Simulation summary

compound, space group, system, theory, result, experiment
CaH₂O₂, "P3̄m1, #164", -, r²SCAN+rVV10, volume per atom 10.5 Å³/atom, volume 10.96 Å³/atom (diffraction)
Cd3I2, P-3m1, -, HSE06, computed energy band gap 0.97 eV, -
B₈Nb₇S₈Ti, "P3m1, #156", -, r2SCAN, volume per atom 14.1 Å³/atom, -
strontium gallium tantalum oxide (Sr₂GaTaO₆), "I4/m, #87", -, G0W0 from r²SCAN, smallest vertical quasi-particle gap at the G₀W₀ level with an r²SCAN reference 6.32 eV; offset of the smallest direct gap above the band gap in G0W0 starting from r2SCAN 0.00 eV, -
GaAsO4, P-421m, -, r²SCAN+rVV10, total magnetic moment per atom 0.00 Bohr magnetons per atom, -
magnesium scandium oxide (MgSc₂O₄), "Fd3̄m, #227", -, r2SCAN, ρ_calc 3.54 g/cc; cohesion energy 6.58 eV/atom, -
CuGeS2, C2/m, -, r2SCAN, volume per atom 20.6 Å³/atom, -
La2OsRhGe2, P-4m2, (001) surface, r2SCAN, surface energy 0.44 J m⁻², -
"Si: the Si(001) surface with 1 B and 3 Ge added, and 1 Si removed, structure f226e4", -, -, PBEsol, E_rel (start = 0) 0.95 eV, -
rubidium zirconium oxide (Rb₂ZrO₃), "Pnma, #62", -, r2SCAN, elongation of the equilibrium crystal shape 1.71; flatness of the Wulff polyhedron 1.01; Wulff area fraction of the main facet family 52 %; average surface energy of the equilibrium crystal shape 0.47 J m⁻²; formation energy E_f of 5 nm NPs -2.587 eV/atom; Wulff crystal sphericity 0.89, -
calcium thorium germanide (CaThGe₃), "Immm, #71", -, r2SCAN, volume per atom 23.9 Å³/atom, -
LaAg2, Imma, (011) surface, r²SCAN+rVV10, work function 3.07 eV, -
intermetallic Li₃Bi, "Fm3̄m, #225", (111) slab, "HSE06, with the vacuum from r²SCAN+rVV10", ionization energy of the lowest-energy surface (HSE06) 2.87 eV; EA (HSE06) 1.99 eV, Li3Bi (Fm-3m): ionisation energy 3.6 eV (photoemissive threshold)
F–Si(O)–O–Si–NH₂ surface dimer (ε = +1%), -, -, PBE, sum of the strain and steric energies 0.23 eV per dimer; IE 5.24 eV, -
"InP containing 10^18.4 Mg atoms/cm³, grown at 1000 °C and anion richness 0.9 (0 = anion-poor, 1 = anion-rich)", -, -, r²SCAN, log10 of the p-type carrier density in 1/cm³ 18.31; solute supersaturation Δμ -0.217 eV, -
rubidium cadmium oxide (Rb₄CdO₃), "C2/c, #15", -, r2SCAN, total magnetic moment per atom 0.00 Bohr magnetons per atom, -